First-principles data

BiRuTh [F4̄3m, No. 216] / DFT (PBE) / volume 26.3 A^3/atom
CuF₄Li [I4/mcm, No. 140] / r²SCAN+rVV10 / enthalpy of formation -2.13 eV/atom
BiCl₃Cs₂F₂ [Cmcm, No. 63] / r²SCAN+rVV10 / net magnetic moment μ 0.00 μ_B/atom
Ac₃Pt₅ [P6̄2m, No. 189] / anisotropic Eliashberg theory in PBEsol / superconducting transition temperature from anisotropic Eliashberg theory 0.0 K
F₁₂Mg₄Na₃Rb [Pmn2₁, No. 31] / DFT (r2SCAN) / volume 11.9 A^3/atom
AsCs₂LiO₄ [Cmc2₁, No. 36] / hybrid DFT (HSE06) / enthalpy of formation -1.81 eV/atom
Cd₃Li₅ [P6₃/mcm, No. 193] / r²SCAN+rVV10 / density 4.03 g/cm3 / decomposition energy ΔE_d (compound minus competing phases) 71 meV per atom / atomisation energy per atom 1.65 eV/atom / density of states at the Fermi energy 0.39 per eV per atom
ZrSiS [P4/nmm] / DFT (r2SCAN) / phonon-limited resistivity at room temperature along the most conductive direction (r2SCAN) 13.75 μΩ-cm / resistivity anisotropy ρ_max/ρ_min (r2SCAN) 7.42 / electrical resistivity due to phonon scattering at 77 K, calculated with Ziman's formula and the r2SCAN functional 1.42 μΩ-cm / phonon-limited temperature coefficient of resistivity α (r2SCAN, 300 K) 0.42 % per K / Drude relaxation time at room temperature (r2SCAN) 39.8 fs / r2SCAN plasma frequency 2.52 eV; vs observed: plasma energy = 3.17 eV (in the basal plane, 295 K, polarised reflectivity)
tetragonal BaNi₂P₄ / DFT (r2SCAN) / transport spin polarization (negative if minority spins dominate) 0.0 % / smallest principal plasma frequency 3.43 eV / largest principal value of the plasma frequency tensor 3.67 eV / ρλ figure of merit 19.6 10⁻¹⁶ Ω m² / (ρλ)_min (best transport axis) 19.1 10⁻¹⁶ Ω m² / ρλ figure of merit along the least favorable axis 20.7 10⁻¹⁶ Ω m²
Ba₅Hf₃O₁₅Sb₂ [Cm, No. 8], without spin polarization / DFT (r2SCAN) / enthalpy of formation -3.06 eV/atom
NaCu2S2 [R-3m] / r²SCAN+rVV10 / volume 17.2 A^3/atom
cuprous bromide-IV, temperature: 300, bands: hse06, carriers: holes, doping: 19 / AMSET (r²SCAN's bands fitted to HSE06's, with spin-orbit coupling) / fraction of hole scattering due to polar phonons in the pure crystal at room temperature 98 % / intrinsic hole–polar-phonon scattering rate at room temperature 249.8 per ps / σ (p = 10¹⁹ cm⁻³, 300 K, AMSET) 25 S/cm / Seebeck coefficient calculated with AMSET at room temperature and a hole concentration of 10¹⁹ cm⁻³ 287 uV/K